| Crystal | Space group | Case | Functional | Result | experiment |
|---|---|---|---|---|---|
| wurtzite beryllium sulfide | - | (0001)-plane biaxial strain: -1% | AM05 | volume per atom 14.0 Å³ per atom | - |
| Hf₂NbV₅S₁₂ | No. 1 | - | r2SCAN | volume per atom 19.8 Å³ per atom | - |
| BeGeSb₂ | No. 122 | - | r2SCAN | bulk elastic modulus 58 GPa | - |
| Nb₄InC₂Se | No. 187 | - | PBEsol | intrinsic resistivity at 300 K 22.8 uOhm cm | - |
| CuAu-ordered copper indium diselenide | - | (001)-plane biaxial strain: +3% | PET-OMAD-S+D3(BJ) (machine-learned potential) | volume per atom 23.6 Å³ per atom | unstrained CuInSe2 (I-42d): volume = 24.30 Å³/atom (293 K, diffraction) |
| CaNi2As2 | I4/mmm | on the lattice of CaRu2As2 | LDA | mean density of states in a window of roughly ±0.2 eV centred on E_F 0.583 states/eV per atom | - |
| AlB₃N₄ | No. 215 | uniaxial strain ∥ [111]: +3% | r2SCAN | volume per atom 7.1 Å³ per atom | - |
| Cd₈S₆SeTe | No. 160 | uniaxial strain ∥ [0001]: +1% | Stillinger-Weber (force field) | softest optical mode frequency at q = 0 (negative if unstable) 29.12 cm^-1 | - |